- Ge3 Sn1 (P3m1): GGA-PBE density of states within about 0.2 eV of the Fermi level 0.171 states/eV per atom
- CdBiS2Cl (Pnma), -3% biaxial strain in the (100) plane: GGA-PBE volume 24.3 Å³ per atom [observed: unstrained CdBiS2Cl (Pnma): volume 23.76 Å³/atom (293 K, diffraction)]
- Hf3 O8 Sn1 (P-43m): PBE0 calculated band gap 6.51 eV
- Mg1 O3 Sn2 (Cmc21): GGA-PBE volume 17.9 Å³ per atom
- AlOCl (P2/c), on the lattice of FeOCl: HSE calculated band gap 6.58 eV
- GeSiN2 (P3m1): PBE+D3(BJ) formation energy -0.51 eV per atom
- Ba1 Mn1 Sb2 (I4/mmm): PET-OMat-S (machine-learned potential) (remark: not the ground state) formation energy -0.46 eV per atom
- Cu1 Sn1 Ti1 (P63mc): MACE-MPA-0 (machine-learned potential) formation energy -0.22 eV per atom
- Li2 O2 Zn1 (P21/c): HSE calculated band gap 3.89 eV
- rhombohedral antimony (R-3m), +2.25% biaxial strain in the (0001) plane: WC lowest optical phonon at the zone centre (negative if imaginary) 65.20 cm⁻¹
- Al3 Co2 Ni1 (P-3m1): GGA-PBE net magnetic moment 0.20 μB per atom
- Nb1 Se2 Sn1 Te2 (P2/m), -1.5% biaxial strain in the (001) plane: rev-vdW-DF2 density of states within about 0.2 eV of the Fermi level 0.468 states/eV per atom, energy relative to the unstrained cell 2.772 meV/atom, mean in-plane stress, positive in tension -1.081 GPa
- Li1 Na5 Se6 (P-62m), at 6 GPa: SCAN (remark: doubtful: the k-mesh, or the interpolation on it, may be too coarse) density of states within about 0.4 eV of the Fermi level 0.245 states/eV per atom
- Sc3AlO6 (R3): r²SCAN (remark: doubtful) hole mass (harmonic mean over directions) 1.376 m_e
- As2 Ge4 Nb3 Sb2 Ta1 (I4mm): WC formation energy -0.36 eV per atom
- Ag1 Br3 Li2 (C2/m): GGA-PBEsol (remark: doubtful) hole mass (harmonic mean over directions) 0.950 m_e
- In2 S1 Te1 (Ima2): PET-OMat-S (machine-learned potential) (remark: without LO-TO splitting) highest zone-center phonon frequency 284 cm⁻¹
- BaSnHf2O6 (Amm2): MACE-MPA-0+D3(BJ) (machine-learned potential) lowest optical phonon at the zone centre (negative if imaginary) -65.55 cm⁻¹
- silicon diselenide (I-42d): r²SCAN (remark: doubtful) hole mass (harmonic mean over directions) 1.062 m_e
- Cr1 Mo5 N8 Zr2 (P2/m), at 6 GPa: r²SCAN density of states within about 0.4 eV of the Fermi level 0.436 states/eV per atom
- Co3 Fe1 Mn2 Ni6 (Pmm2): MEAM (force field) (remark: without LO-TO splitting) highest zone-center phonon frequency 306 cm⁻¹
- WSeTe, sheet: GGA-PBE lowest optical phonon at the zone centre (negative if imaginary) 136.4 cm⁻¹
- Hf1 S4 Sn1 (P3m1): HSE calculated band gap 1.86 eV
- α-NiS (P63/mmc), +2% uniaxial strain along [1-100]: GGA-PBE density of states within about 0.2 eV of the Fermi level 0.617 states/eV per atom
- PbSiC2 (P3m1): GGA-PBEsol calculated smallest direct gap 0.248 eV
- Bi1 Se1 Te1 Tl1 (C2/m): MACE-MPA-0 (machine-learned potential) formation energy -0.40 eV per atom
- Mo1 Ru3 (P3m1), +2% uniaxial strain along [0001]: r²SCAN lattice constant a 2.716 Å, lattice constant c 35.70 Å, density 11.63 g/cm³, mean distance to the nearest neighbour 2.686 Å, shortest distance from Mo to its first shell of neighbours 2.716 Å, longest distance from Mo to its first shell of neighbours 3.002 Å
- NiHf2 (Fm-3m): vdW-DF-C09 (remark: without LO-TO splitting) highest zone-center phonon frequency 190 cm⁻¹
- InAl3N4 (P3m1), at 8 GPa: r²SCAN+D3(BJ)-ATM lowest optical phonon at the zone centre (negative if imaginary) 93.74 cm⁻¹, mean electronic relative permittivity 4.788
- In2O3 (Pbca), +3% biaxial strain in the (001) plane, other dimensions held: GGA-PBE mean electron effective mass 0.11 electron masses [observed: unstrained In2O3 (Ia-3): electron mass 0.3 m_e (crystalline)]
- Ge1 Si3 Ti4 (Fmmm): GGA-PBEsol volume 14.5 Å³ per atom
- Mo3 Si4 Zr1 (Pmm2): GGA-PBE (remark: doubtful: it includes the strain energy of another functional's geometry) formation energy -0.25 eV per atom